Computed values

Ta2BaNaO6 in P4/mmm
functional: HSE06
DOS near EF (about ±0.2 eV): 0.149 states/eV per atom

In3SbTe2 (indium antimony telluride) in Immm, external pressure of 1 GPa
functional: PBEsol
wavenumber of the lowest-lying optical phonon at the Brillouin zone centre (negative if imaginary): 42.51 1/cm

GaAl3Mo4Zr4 in Amm2, +1.2% (001) biaxial strain
functional: PBEsol
remark: doubtful
ΔE vs. the undeformed cell: 4.715 meV/atom

TiNiSi in P-62m
functional: PBEsol
remark: without LO-TO splitting
highest Γ-point phonon frequency: 439 1/cm

Ti2NbGe2Si4 in C222
functional: r2SCAN
resistivity ρ at 300 K: 15.1 μΩ-cm

ScGaAl2N4 in Cm, -3% uniaxial strain along [001]
functional: PBEsol
calculated band gap: 3.07 eV

Pb2Sn2CGe3 in Pmm2
functional: PBEsol
ΔHf: 0.53 eV per atom

monoclinic TaBiBa2O6, +2% axial strain along [001] at fixed cross-section
functional: PBEsol
ΔE vs. the undeformed cell: 4.462 meV/atom
axial stress under uniaxial loading (tensile positive): 4.518 GPa

4Hb-tantalum disulphide in P6_3/mmc
functional: rVV10
wavenumber of the lowest-lying optical phonon at the Brillouin zone centre (negative if imaginary): 18.79 1/cm

CuRh2Ge in P4/mmm
functional: r2SCAN
DOS near EF (about ±0.2 eV): 0.628 states/eV per atom
avg. Fermi velocity vF: 2.931 10⁵ m/s

CuNiSb2 in P-3m1, +1% (11-20) biaxial strain
functional: CHGNet 0.3.0 (machine-learned potential)
remark: without LO-TO splitting
highest Γ-point phonon frequency: 165 1/cm

HgCdSTe in Cm
functional: BEEF-vdW
ΔHf: -0.27 eV per atom

LuZrTi2P2 in I4mm, +0.75% biaxial strain in the (001) plane
functional: r2SCAN
DOS near EF (about ±0.2 eV): 0.696 states/eV per atom
ΔE vs. the undeformed cell: 1.729 meV/atom
avg. in-plane stress (+ = tension): 2.066 GPa

SnInS3 in P-31m
functional: r2SCAN+D3(BJ)
calculated band gap: 0.61 eV

PdAl4Si in P4/mmm
functional: PBEsol
remark: doubtful; without LO-TO splitting
highest Γ-point phonon frequency: 329 1/cm

body-centered cubic molybdenum, -1.5% uniaxial strain parallel to [001]
functional: AM05
DOS near EF (about ±0.2 eV): 0.622 states/eV per atom
avg. Fermi velocity vF: 8.022 10⁵ m/s
polarization-averaged intraband plasma energy: 8.936 eV
basal-plane Drude plasma energy ħω_p: 8.896 eV
intraband plasma frequency ωp (E ∥ c): 9.016 eV
(ρλ)_avg over directions: 5.767 10⁻¹⁶ Ω m²
experimental value: Mo (Im-3m): product of resistivity and mean free path 6.2 10⁻¹⁶ Ω m² (film, 295 K, by Fuchs' model, Fuchs-Sondheimer fit of resistivity against thickness); unstrained Mo (Im-3m): plasma energy 7.5 eV, plasma energy 5.78 eV (from infrared Drude fit, optical)

Ge2Sn4SiC in Amm2
functional: PBEsol
S-wave velocity of the polycrystalline material: 2.177 km s⁻¹
ΘD (elastic): 248.6 K

AuRaSeF in P4/nmm
functional: AM05+SOC
remark: doubtful: the gap is so narrow that the bands may be crossed or inverted
calculated band gap: 0.14 eV

PtMo3Ta4 in Pmmm
functional: r2SCAN+D3(BJ)-ATM
cell volume per atom: 16.5 Å³ per atom

CsLiSe in P-6m2
functional: PBEsol
C33: 43.29 GPa
C44: 12.14 GPa
polycrystalline Poisson's ratio ν (Hill average): 0.243
longitudinal sound velocity vl (polycrystalline): 3.183 km s⁻¹
S-wave velocity of the polycrystalline material: 1.854 km s⁻¹
ΘD (elastic): 197.4 K

Ge3Si3C2 in Pmm2
functional: PBEsol
ΔHf: 0.39 eV per atom

Ba2H2O2ClBr in P3m1
functional: DSH
calculated band gap: 7.77 eV

TaSe2 in P-6m2, -3% biaxial strain in the (0001) plane, other dimensions held
functional: mBEEF
DOS near EF (about ±0.4 eV): 0.616 states/eV per atom

CsTaO3 (cesium metatantalate) in Cmmm
functional: PBEsol
cell volume per atom: 14.6 Å³ per atom

HfGe3S2Se6 in Pm
functional: r2SCAN+D3(BJ)
remark: without LO-TO splitting
highest Γ-point phonon frequency: 335 1/cm

InMoHfN in P-3m1
functional: MACE-MPA-0 (machine-learned potential)
ΔHf: -0.53 eV per atom

Pt2PdRh3La3Ca3 in C2
functional: HISS
DOS near EF (about ±0.4 eV): 0.252 states/eV per atom
ΔE_mix vs. Amm2 CaLaRhPt and Amm2 CaLaRhPd: -2.576 meV/atom

PbCaSe2 in P4/mmm
functional: r2SCAN
remark: doubtful
mean electronic dielectric constant ε∞: 10.69
polarization-averaged long-wavelength refractive index: 3.269

YSeO3F in P21/m
functional: SevenNet-l3i5 (machine-learned potential)
cell volume per atom: 17.3 Å³ per atom

Na2ScInCl6 in R3
functional: PBEsol
conduction-band effective mass: 2.46 mₑ

Ca2Co4B4ON in Cmmm, +1.2% uniaxial strain along [100]
functional: r2SCAN+rVV10
DOS near EF (about ±0.4 eV): 0.508 states/eV per atom
ΔE vs. the undeformed cell: 1.489 meV/atom
axial stress under uniaxial loading (tensile positive): 3.742 GPa

CoCN2 (cobalt cyanamide) in P6_3/mmc
functional: PBEsol+DMFT
maximum long-time d-shell magnetic moment in the paramagnetic phase: 0.419 μ_B
max. instantaneous d moment: 1.371 μ_B
QP mass enhancement: 1.810